formula	symmetry	case	functional	mean atomic volume [Å3/atom]	measured
Sc2S2Te	Immm	-	PBEsol	24	-
half-Heusler MgCuSb	F-43m	-	LDA	19	volume 19.55 Å³/atom (diffraction)
MgSiO3 post-perovskite	-	under uniaxial strain of +2% in the [010] direction	r2SCAN	8	unstrained MgSiO3 (Pbca): volume 10.39 Å³/atom (diffraction)
ZnSeO4	I41/a	-	rVV10	12	-
ZrS	P4/nmm	-	TM	18	volume 19.88 Å³/atom (diffraction)
CaCP2	R-3m	-	LDA	25	-
Li7Zn	Fm-3m	-	MS0	17	-
intermetallic TiAg2In	P2/m	-	PET-OMat-S (machine-learned potential)	19	-
Nb3In	Pm-3n	at 6 GPa	LDA	17	Nb3In (Pm-3n) at ambient pressure: volume 18.64 Å³/atom (diffraction)
CdZnSi2Sb2P2	C2	-	AM05	24	-
CS2	C2/c	-	HSE06+D3(BJ)	26	-
Fr2CuBr5 (francium copper bromide)	P4/mmm	-	r2SCAN	39	-
As4O2SeS3	P1	-	rVV10	22	-
Cs2Na2HfSe3S	P1	-	PET-OMAD-S (machine-learned potential)	37	-
NiAlSb	F-43m	-	LDA	17	-
Al3GaC2O2	Fmm2	-	r2SCAN+SOC	11	-
cubic YOF	F-43m	-	B1WC	13	YOF (R-3m): volume 13.10 Å³/atom (diffraction)
Ag2InBS4	I-4	+2% biaxial strain in the (001) plane	r2SCAN	20	-
Cs2Pb2O3 (cesium lead oxide)	R-3m	-	r2SCAN	27	-
intermetallic Ti2CuPb	P4/mmm	-	PET-OMat-S (machine-learned potential)	17	-
intermetallic RuIn3	P42/mnm	-	PET-OMAD-S (machine-learned potential)	22	-
intermetallic HfPtGa	P63/mmc	-	optB86b-vdW	17	-
CaCu5-type SrPt5	-	-2.4% isotropic strain within the (10-10) plane	PBEsol	18	unstrained SrPt5 (P6/mmm): volume 18.35 Å³/atom (diffraction)
MgCd2HgTe4 (magnesium cadmium mercury telluride)	Pm	P = 4 GPa	BEEF-vdW	33	-
Mg3La3Zn2Al	P-62m	-	PBEsol	25	-
intermetallic ScW2Al4	I4/mmm	-	HSE06	16	-
Ti3C2Ta	P63/mmc	-	HISS	13	-
LaLuCu2O2Te2	P4mm	-	r2SCAN	19	-
omega-Nb	P6/mmm	-1.5% uniaxial strain along [1-100]	GFN1-xTB (tight binding)	20	unstrained Nb (Im-3m): volume 17.98 Å³/atom (diffraction)
CaLaNb2O6 (calcium lanthanum niobium oxide)	R32	-	SevenNet-l3i5 (machine-learned potential)	13	-
GaAl6Sb3As4	C2/m	-	SCAN+rVV10	20	-
SrInGaSnO6	R3	-	MACE-MPA-0 (machine-learned potential)	13	-